Formula; Symmetry; System; Method; Remark; Result; experimental value
NaCl-type BiGd; -; +1.6% biaxial (111) strain at constant perpendicular cell length; PET-OMat-S (machine-learned potential); -; "E_strain 4.976 meV atom⁻¹; average in-plane stress (σ_xx + σ_yy)/2 (tensile > 0) 1.562 GPa"; -
Ni₅Co₄Fe₂Mn; Pmm2; (001) in-plane biaxial strain of -0.8%; MEAM (force field); -; "E_strain 1.191 meV atom⁻¹; average in-plane stress (σ_xx + σ_yy)/2 (tensile > 0) -2.144 GPa"; -
macedonite (TiPbO₃); -; under 10 GPa pressure; DFT (PBEsol); "doubtful; without LO-TO splitting"; maximum zone-center phonon frequency (no LO-TO splitting) 594 cm^-1; TiPbO3 (tetragonal perovskite, P4mm) at ambient pressure: highest zone-centre phonon 626.8 cm⁻¹ (ceramic, 300 K, unpolarised Raman)
Fe2PtPd; Cmmm; at 4 GPa; DFT-LDA; -; total magnetic moment per atom 1.6 μB/atom; -
Pb₂SSe; R3̄m; -; DFT (PBE); doubtful: it includes the strain energy of another functional's geometry; formation energy from the elements -0.6 eV/atom; -
SnCd₃Te₄; I4/mmm; -; PET-OMAD-S (machine-learned potential); -; "polycrystalline transverse sound velocity 1.796 km s⁻¹; Debye temperature from elastic constants 197.2 K"; -
Al₃Ag; R3̄m; -; DFT (PBE); -; volume per atom 17 Å³ per atom; -
WMo2N3; P-6m2; -; DFT (r2SCAN); doubtful: it includes the strain energy of another functional's geometry; E − E(P3̄m1 ordering) 2.347 meV atom⁻¹; -
In₂CuSe₃Br; P1; uniaxial [100] strain of -1%; MACE-MPA-0 (machine-learned potential); -; volume per atom 29 Å³ per atom; -
Mg₄N; Pm3̄m; -; DFT (PBEsol); -; "density of states within about 0.2 eV of the Fermi energy 0.370 states/eV per atom; G_VRH 41.37 GPa; polycrystalline Young's modulus (Hill) 102.4 GPa; C11 101.4 GPa; C12 46.78 GPa; C44 54.66 GPa"; -
InSbTe₃; -; freestanding sheet, -1% in-plane biaxial strain; SevenNet-l3i5 (machine-learned potential); -; "E_strain 1.138 meV atom⁻¹; mean in-plane stress (σ_xx + σ_yy)/2 (negative in compression) -0.573 N/m"; -
NbMoPt4Si6; Pm; -1% uniaxial strain along [010]; DFT (PBEsol); -; "largest Si–ligand distance in the first coordination shell 2.717 angstrom; average Poisson strain 0.338 %"; -